Computed values

crystal; space group; system; method; remark; atomic volume [A^3/atom]; measured
monoclinic WP2; -; -; SevenNet-0 (machine-learned potential); -; 14.9; volume 14.60 Å³/atom (diffraction)
Mg3As2O8; P21/c; -; PBE+D3(BJ); -; 13.6; -
Co2Pd; No. 71; -3% biaxial strain in the (001) plane; SevenNet-0 (machine-learned potential); doubtful: it relaxed to a cell whose proportions differ from the given one's by over 8%; 12.5; -
Sb4AlGaN6; No. 8; -; GGA-PBE; -; 19.8; -
MnFe2; No. 67; +2.4% biaxial strain in the (100) plane; MEAM (force field); -; 12.2; -
La4Ni3O10; I4/mmm; -; PET-OMat-S (machine-learned potential); -; 12.4; La4Ni3O10 (Cmce): volume 12.16 Å³/atom (diffraction)
Hf3WO8; Pmmm; +1% biaxial strain in the (001) plane; CHGNet 0.3.0 (machine-learned potential); -; 11.1; -
In6AlP7; I-4m2; -; DFT-LDA; -; 24.1; -
MgCdSTe; No. 156; +2% biaxial strain in the (0001) plane; PET-OMAD-S (machine-learned potential); -; 29.1; -
In5P2As3; No. 160; -; GGA-PBEsol; -; 27.1; -
GaAlO3; No. 8; -2% biaxial strain in the (100) plane; SevenNet-l3i5 (machine-learned potential); -; 10.1; -
MnP-type NiSi; No. 62; at 6 GPa; SevenNet-l3i5 (machine-learned potential); -; 11.8; NiSi (Pnma) at ambient pressure: volume 12.15 Å³/atom (diffraction)